{"compound": "Sr2YNbO6", "space_group": "P4/mmm", "method": "PBE", "remark": "doubtful", "average electron effective mass [m₀]": 0.46}
{"compound": "B2 MnPd", "space_group": "Pm-3m, no. 221", "system": "uniaxial strain ε = +2% along [001]", "method": "r²SCAN", "total magnetic moment per atom [Bohr magnetons per atom]": 0.00}
{"compound": "Cr3B4", "space_group": "Immm", "system": "+2% biaxial strain in the (001) plane", "method": "PBE", "lattice constant a [angstrom]": 2.976, "cell length b [angstrom]": 2.997, "c-axis lattice parameter [angstrom]": 12.88, "calculated density [g/cc]": 5.758, "avg. NN distance rNN [angstrom]": 1.934, "distance from chromium to the closest atom in its first coordination shell [angstrom]": 2.135, "measured": "Cr3B4 (Immm): a = 2.952, b = 2.986, c = 13.02 Å (diffraction, on the paper's own axes); unstrained Cr3B4 (Immm): density 5.76 g/cm³ (theoretical density)"}
{"compound": "GeSi3", "space_group": "Cm", "system": "+1% uniaxial strain along [001]", "method": "RPBE", "hole effective mass (harmonic mean over directions) [m₀]": 0.263}
{"compound": "Sc4Ni7Ga6", "space_group": "Im-3m, no. 229", "method": "PBE", "atomic volume [Å^3/atom]": 14.7}
{"compound": "ScAlO3", "space_group": "R-3", "system": "R3 order with 64% unlike pairs", "method": "rigid-ion Morse (force field)", "bulk modulus K [GPa]": 238, "measured": "ScAlO3 (orthorhombic perovskite, Pnma): bulk modulus 232 GPa (298 K)"}
{"compound": "ordered Mg0.5Cd0.5Se0.25Te0.75", "space_group": "Amm2, no. 38", "system": "uniaxial strain ε = -1% along [001]", "method": "HSE06", "computed energy band gap [eV]": 1.96}
{"compound": "Al6N5P", "space_group": "P3m1", "method": "PET-OMAD-S (machine-learned potential)", "remark": "without LO-TO splitting", "maximum zone-center phonon frequency (no LO-TO splitting) [cm^-1]": 814}
{"compound": "TiMoN2", "space_group": "P4/mmm, no. 123", "method": "SCAN", "electronic DOS in a window of about ±0.2 eV centered on the Fermi energy [states/eV per atom]": 0.549, "average electron speed at the Fermi level [10⁵ m/s]": 5.490}
{"compound": "Ta3SeI7", "space_group": "P63mc, no. 186", "system": "pressurized to 8 GPa", "method": "PET-MAD-S 1.6+D3(BJ) (machine-learned potential)", "lowest zone-center optical phonon frequency (negative if imaginary) [cm^-1]": 32.62}
{"compound": "TiMo", "space_group": "R-3m, no. 166", "system": "pressurized to 6 GPa", "method": "PBEsol", "lattice constant a [angstrom]": 2.965, "c-axis lattice parameter [angstrom]": 11.97, "calculated density [g/cc]": 7.860, "avg. NN distance rNN [angstrom]": 2.629, "mean distance between the titanium site and the 12 closest atoms [angstrom]": 2.797}
{"compound": "InAlO3", "space_group": "C2/m", "system": "+4.5% uniaxial strain along [001]", "method": "HSE06@PBE", "computed minimum direct band gap [eV]": 4.170}
{"compound": "rock-salt ZrN", "space_group": "Fm-3m", "system": "-2.4% uniaxial strain along [110], other dimensions held", "method": "PBEsol", "remark": "without LO-TO splitting", "maximum zone-center phonon frequency (no LO-TO splitting) [cm^-1]": 536}
{"compound": "MnOsPtGa", "space_group": "F-43m, no. 216", "method": "PBE", "remark": "not the ground state", "ΔEf [eV/atom]": -0.17}
{"compound": "TiNbO4", "space_group": "P21", "method": "PBE", "mean distance between the titanium site and the 7 closest atoms [angstrom]": 2.172}
{"compound": "α-zirconium monosilicide", "system": "+2.25% shear, axes [010] and [100]", "method": "PBEsol", "avg. NN distance rNN [angstrom]": 2.569, "distance from zirconium to the closest atom in its first coordination shell [angstrom]": 2.690, "distance from Zr to its farthest first-shell neighbor [angstrom]": 2.903}
{"compound": "ordered Mg0.5Cd0.5S", "space_group": "R-3m, no. 166", "system": "(0001) in-plane biaxial strain of +1.5%", "method": "LDA", "atomic volume [Å^3/atom]": 18.7}
{"compound": "PbHfNP", "system": "nanosheet, biaxial strain ε∥ = -3%", "method": "PBE", "remark": "doubtful", "E_vac − EF [eV]": 5.10}
{"compound": "Cs2Sn2Br3I3", "space_group": "Cmmm", "system": "-0.5% uniaxial strain along [100]", "method": "r²SCAN", "energy difference ΔE with respect to the unstrained lattice [meV atom⁻¹]": 0.145, "uniaxial tensile stress (negative in compression) [GPa]": -0.214}
{"compound": "Pt2PdNiGe4", "space_group": "Pm, no. 6", "method": "WC", "remark": "doubtful: it includes the strain energy of another functional's geometry", "ΔEf [eV/atom]": -0.47}
{"compound": "Cd3AlGaSnO8", "space_group": "Cm, no. 8", "system": "(010) in-plane biaxial strain of -1%", "method": "PBE", "average electron effective mass [m₀]": 0.18}
{"compound": "SnSSe", "space_group": "Cm, no. 8", "system": "(100) in-plane biaxial strain of -1.2%", "method": "PBE+D3(BJ)", "atomic volume [Å^3/atom]": 23.8}
{"compound": "lonsdaleite (C)", "space_group": "P63/mmc", "method": "rSCAN", "hole effective mass (harmonic mean over directions) [m₀]": 0.422, "measured": "C (diamond, Fd-3m): hole mass 0.75 m_e (Hall effective mass)"}
{"compound": "BeCdSi2P4", "space_group": "I-4, no. 82", "system": "pressurized to 8 GPa", "method": "PBE", "lowest zone-center optical phonon frequency (negative if imaginary) [cm^-1]": 92.87, "average ε∞": 10.54, "n∞ (orientational average)": 3.247}
{"compound": "ZrSiO4 (zirconium silicate)", "space_group": "P4/nbm, no. 125", "method": "r²SCAN", "ΔEf [eV/atom]": -3.29, "measured": "ZrSiO4 (α, I41/amd): formation enthalpy -2031.2 kJ/mol, or -3.5087 eV/atom (298 K)"}
{"compound": "Pb2HfRuO6", "space_group": "P4/mmm", "method": "PBE", "electronic DOS in a window of about ±0.2 eV centered on the Fermi energy [states/eV per atom]": 0.302, "max. atomic spin moment ms [μB]": 1.058}
{"compound": "LaTaO4 (lanthanum tantalate)", "space_group": "P-4m2, no. 115", "method": "GW (G₀W₀@PBE)", "computed energy band gap [eV]": 3.11}
{"compound": "Ba2LaTaO6", "space_group": "R-3, no. 148", "method": "SevenNet-l3i5 (machine-learned potential)", "ΔEf [eV/atom]": -3.10}
{"compound": "MoS2 (molybdenum disulfide)", "system": "nanosheet, +1% uniaxial strain along the shortest lattice vector", "method": "HSE06", "electron affinity χ [eV]": 4.26}
{"compound": "ordered Hf0.75Zr0.25O2", "space_group": "Cmmm, no. 65", "system": "pressurized to 7.5 GPa", "method": "PBE", "atomic volume [Å^3/atom]": 10.6}
{"compound": "CuF2 (copper(II) fluoride)", "system": "nanosheet, in the unit cell of AgF2", "method": "PBEsol", "remark": "doubtful", "electronic DOS in a window of about ±0.4 eV centered on the Fermi energy [states/eV per atom]": 0.268}
{"compound": "HfCoGa", "space_group": "P-62m, no. 189", "method": "LDA", "computed energy band gap [eV]": 0.00}